Calculated properties

DFT-LDA predicts that monoclinic GaAlS₂Se [Cm, No. 8] has a directionally averaged hole effective mass (harmonic mean) of 0.750 m0. r2SCAN meta-GGA predicts that trigonal iron oxide Fe₆O [P-31m, No. 162] has a formation enthalpy of -0.19 eV per atom. HSE06+D3 gives CS2 [Cmce] (-2.4% biaxial strain in the (001) plane) a mean atomic volume of 29.2 Å3/atom. SCAN predicts that C3H9ClSi [P21/m] has a calculated direct gap E_g,dir of 6.375 eV. DFT (PBEsol) predicts that trigonal BiSrPO₆ [P312, No. 149] has a calculated bandgap energy of 1.46 eV. WC gives cubic TiFeCoIn intermetallic [F-43m, No. 216] a calculated bandgap energy of 0.00 eV. MACE-MPA-0 (machine-learned potential) gives tetragonal zirconium copper germanide ZrCuGe [P4/nmm, No. 129] a minimum optical phonon frequency ω_min at the Γ point (imaginary modes negative) of 90.01 cm^-1. HSE06 hybrid DFT predicts that Ba3Ce4O9 [R3] has a net magnetization of 0.25 μB per atom. r2SCAN+D3(BJ) predicts that triclinic C₁₆H₁₁ClO [P1, No. 1] (+2.25% strain along [010], no Poisson relaxation) (remark: doubtful) has a CBM effective mass of 6.30 m0. DFT (PBEsol) gives trigonal Mg₇CdS₆Se₂ [P3m1, No. 156] ((0001) biaxial strain, ε = +3%) a mean atomic volume of 24.5 Å3/atom. DFT-LDA gives cubic barium vanadium oxide BaVO₃ [Pm-3m, No. 221] ([111] axis strained uniaxially by -3%) (remark: doubtful) a largest local magnetic moment (spin contribution) of 0.000 Bohr magnetons. DFT (PBEsol) gives rhombohedral tin antimonide SnSb₃ [R-3m, No. 166] ([11-20] axis strained uniaxially by -1%) a mean atomic volume of 28.7 Å3/atom. DFT (PBEsol) predicts that trigonal silver indium ditelluride [P3m1, No. 156] ((0001) biaxial strain, ε = +1.6%) has a lattice constant a of 4.631 Å, a cell parameter along the c axis of 7.291 Å, a density of 5.859 g/cm3, a ⟨d_NN⟩ of 2.759 Å, a minimum distance from Te to its nearest neighbors of 2.721 Å and a longest Te–neighbour distance in the first coordination sphere of 2.930 Å. In experiments on unstrained AgInTe2 (chalcopyrite, I-42d), the density is 6.12 g/cm³ (X-ray). r2SCAN meta-GGA gives tetragonal Zr₂Pr₂O₅S₂ [I4/mmm, No. 139] (external pressure of 7.5 GPa) (remark: doubtful: the cell isn't fully relaxed) a net magnetization of 0.36 μB per atom. rMS-RPBEl gives rhombohedral tantalum niobium boride Ta₂NbB₆ [R-3m, No. 166] a calculated bandgap energy of 0.00 eV. r2SCAN meta-GGA gives orthorhombic RuTiP₂O₈ [Amm2, No. 38] a formation enthalpy of -1.59 eV per atom. HISS gives WCoNi6 [Fmmm] an average DOS within approximately ±0.2 eV of the Fermi level of 0.304 states/eV per atom, a spin polarization P close to the Fermi level of 22.95 % and a largest local magnetic moment (spin contribution) of 2.364 Bohr magnetons. DFT (PBEsol) gives rhombohedral indium gallium aluminum antimonide InGaAl₃Sb₅ [R3m, No. 160] ((0001) biaxial strain, ε = -1.5%) a mean atomic volume of 29.6 Å3/atom. r2SCAN+SOC gives orthorhombic TaAsS [Immm, No. 71] (remark: doubtful: it includes the strain energy of another functional's geometry) a formation enthalpy of -0.73 eV per atom. r2SCAN meta-GGA gives orthorhombic Pt₃Fe₂Ni₂ intermetallic [Imm2, No. 44] (external pressure of 15 GPa) an average DOS within approximately ±0.2 eV of the Fermi level of 0.747 states/eV per atom, a spin polarization P close to the Fermi level of -55.99 % and a largest local magnetic moment (spin contribution) of 3.030 Bohr magnetons. DFT (PBEsol) predicts that tetragonal niobium chromium carbide Nb₃Cr₅C₄ [P4mm, No. 99] (magnetic moments reversed on every other (110) plane) has an average DOS within approximately ±0.4 eV of the Fermi level of 0.596 states/eV per atom, a largest local magnetic moment (spin contribution) of 1.498 Bohr magnetons and an energy relative to the FM-initialized state of -4.05 meV per Cr atom. r2SCAN meta-GGA predicts that BaSn [P63/mmc] (remark: doubtful) has an average DOS within approximately ±0.2 eV of the Fermi level of 0.937 states/eV per atom and an average Fermi velocity of 4.393 10⁵ m/s. GFN1-xTB (tight binding) gives lonsdaleite elemental silicon (+1.5% shear deformation between [11-20] and [0001]) a calculated bandgap energy of 0.46 eV. Experimentally, unstrained Si (4-layer polytype, P63/mmc) has a band gap of 1.2 eV (optical transmission). HSE06@PBE predicts that cubic double perovskite barium yttrium niobate ([111] axis strained uniaxially by +0.5%) has a calculated direct gap E_g,dir of 4.893 eV. In the lab, unstrained Ba2YNbO6 (Fm-3m) shows a band gap of 3.8 eV (powder, diffuse reflectance). r2SCAN+D3(BJ) gives trigonal AlGa₇Se₅S₃ [P3m1, No. 156] a CBM effective mass of 0.51 m0. r2SCAN meta-GGA predicts that triclinic AlGaBAs₂P [P1, No. 1] has a mean atomic volume of 18.8 Å3/atom. WC gives SrAg2Se2 [C2/c] a calculated direct gap E_g,dir of 0.540 eV. DFT (PBEsol) predicts that trigonal barium zinc bismuth hydride BaZnBiH [P3m1, No. 156] has a mean atomic volume of 23.6 Å3/atom. DFT (PBEsol) predicts that tetragonal Ir₄CoAl₅ intermetallic [P4/mmm, No. 123] ((001) biaxial strain, ε = +1.2%) has a spectral reflectance at 589 nm of 51.05 %, a refractive index at a wavelength of 589 nm of 2.790, a k at 589 nm of 2.904, a refractive index at a wavelength of 193 nm of 2.652 and a k at 193 nm of 1.618. MACE-MPA-0 (machine-learned potential) predicts that tetragonal Zr₅Zn intermetallic [P4/mmm, No. 123] (remark: without LO-TO splitting) has a highest phonon wavenumber at q = 0 (without LO–TO splitting) of 156 cm^-1. HSE06 hybrid DFT predicts that tetragonal platinum phosphide Pt₂P [P4/mmm, No. 123] (remark: doubtful: it includes the strain energy of another functional's geometry) has a formation enthalpy of -0.32 eV per atom. r2SCAN meta-GGA predicts that MoSi2-type PdTi₂ [I4/mmm, No. 139] ([001] axis strained uniaxially by +1.5%) has a lattice constant a of 3.086 Å, a cell parameter along the c axis of 10.10 Å, a density of 6.984 g/cm3, a ⟨d_NN⟩ of 2.740 Å, a minimum distance from Pd to its nearest neighbors of 2.740 Å and a longest Pd–neighbour distance in the first coordination sphere of 2.740 Å. In the lab, unstrained PdTi2 (C11b, I4/mmm) shows a = 3.09, c = 10.04 Å.